First-principles data

KGdPo2 (R-3m)
functional: r2SCAN+rVV10
average Bader charge of K: 0.78 e
average Bader charge of Gd: 1.71 e
average Bader charge of Po: -1.24 e

Yb3GeO (Pnma)
functional: r2SCAN
V/N: 20 Å³/atom
measured: volume = 21.44 Å³/atom (diffraction)

YCo2B2 (I4/mmm)
functional: r2SCAN
interband part of Im ε(ω) at a photon energy of 3 eV: 8.8
interband part of Im ε(ω) at a photon energy of 5 eV: 7.8

SrLaAgSi3 (Fmmm)
functional: r2SCAN
average interband ε₂ between 800 and 2500 nm: 16

Na2AgNpO6 (C2/m)
functional: r2SCAN
remark: Its Ag is formally divalent, but has no moment here. Opposed spins weren't tried, and may lie lower and have a far wider gap, so this state and its values may be false
V/N: 14 Å³/atom

Ba4SeCl6 (Imm2)
functional: r2SCAN + SOC
valence-band spin splitting: 19 meV
spin-splitting coefficient αVB: 0.21 eV Å
conduction-electron spin splitting: 0.00 meV

Mg6PtSn2 (Immm)
functional: r2SCAN
calculated band gap: 0.0 eV

LaCeSiCl2 (P3m1)
functional: r2SCAN+rVV10
electron effective mass for density of states calculations: 1.0 m_e
effective DOS Nc (T = 300 K): 2.6e+19 cm⁻³
CB1–CB2 separation within the CBM spin channel: 0.00 eV
hole DOS mass mdh: 21 m_e
effective DOS Nv (T = 300 K): 2.3e+21 cm⁻³
energy separation to the next valence band of the same spin: 0.30 eV

Zr2NiPt9 (P4/mmm)
functional: r2SCAN
DOS at the Fermi level: 0.64 per eV per atom

Y3Sc2 (C2/c)
functional: r2SCAN
magnetization: 0.26 T
DOS spin polarization at EF: -9 %

Ti3PtBe8 (R3m)
functional: r2SCAN
total magnetic moment per atom: 0.0 μB/atom

Pd12Cu6Sn (R-3)
functional: r2SCAN
formation energy from the elements: -0.2 eV per atom

6H-perovskite Ba3LuRu2O9
functional: r2SCAN
mean Bader basin volume V_Bader of Ba: 22.5 Å^3
mean Bader basin volume V_Bader of Lu: 11.2 Å^3
mean Bader basin volume V_Bader of Ru: 9.9 Å^3
mean Bader basin volume V_Bader of O: 12.9 Å^3

Ba3In2Sb4 (C2/m)
functional: r2SCAN+rVV10
spectral reflectance R(λ) at 450 nm: 44 %
spectral reflectance R(λ) at 550 nm: 44 %
spectral reflectance R(λ) at 633 nm: 45 %
spectral reflectance R(λ) at 650 nm: 45 %

CuRuO(AsO4) (P-1)
functional: r2SCAN
single-crystal elastic constant C11: 228 GPa
single-crystal elastic constant C12: 120 GPa
single-crystal elastic constant C13: 94.7 GPa
single-crystal elastic constant C22: 216 GPa
single-crystal elastic constant C23: 105 GPa
single-crystal elastic constant C33: 222 GPa

sodium aluminum carbonate hydroxide (NaAl(CO3)(OH)2) (Imma)
functional: r2SCAN
NN H–O separation: 0.98 angstrom
NN C–O separation: 1.26 angstrom
NN Al–O separation: 1.88 angstrom
NN Na–O separation: 2.38 angstrom

RuSe2Br6 (C2/m)
functional: r2SCAN+rVV10
formation energy from the elements: -0.2 eV per atom

Hf2MnGa3 (P63/mmc)
functional: r2SCAN
mean Bader basin volume V_Bader of Hf: 16.5 Å^3
mean Bader basin volume V_Bader of Mn: 14.5 Å^3
mean Bader basin volume V_Bader of Ga: 17.1 Å^3

Ca3Zr2TaN6 (C2/m)
functional: r2SCAN
Zr 4d PDOS per atom integrated over occupied states: 2.2
occupied Zr 4d band centre relative to EF: -4.49 eV
Ta 5d PDOS per atom integrated over occupied states: 2.8
occupied Ta 5d band centre relative to EF: -4.96 eV
N 2p PDOS per atom integrated over occupied states: 4.4
occupied N 2p band centre relative to EF: -4.10 eV

Bi4V2O11 (Cm)
functional: r2SCAN
electron effective mass for density of states calculations: 6.2 m_e
effective DOS Nc (T = 300 K): 3.8e+20 cm⁻³
energy difference between the first and second conduction bands: 0.00 eV
hole effective mass: 2.3 m_e
hole DOS mass mdh: 2.4 m_e
effective DOS Nv (T = 300 K): 9.4e+19 cm⁻³

HoPt2Si (Pnma)
functional: r2SCAN
NN Pt–Si separation: 2.47 angstrom
NN Ho–Si separation: 2.94 angstrom

NaCa2C3H (P4/mbm)
functional: r2SCAN + SOC
valence-band spin splitting: 0.00 meV
spin-splitting coefficient αVB: 0.00 eV Å
conduction-electron spin splitting: 0.00 meV
spin-splitting parameter α of the conduction band: 0.00 eV Å

IrPd2Pt9 (P4/mmm)
functional: r2SCAN
average interband ε₂ between 800 and 2500 nm: 70

BaAl2Si2 (I4/mmm)
functional: r2SCAN
electric field gradient (EFG) Vzz at barium nuclei: -0.96 ×10²¹ V/m²
EFG asymmetry parameter η at the Ba site: 0.00
magnitude of e²qQ/h at the Ba site: 5.51 MHz
position of the highest-frequency peak in the barium NQR spectrum: 2.75 MHz
electric field gradient (EFG) Vzz at aluminum nuclei: 0.03 ×10²¹ V/m²
electric field gradient (EFG) Vzz at silicon nuclei: 0.20 ×10²¹ V/m²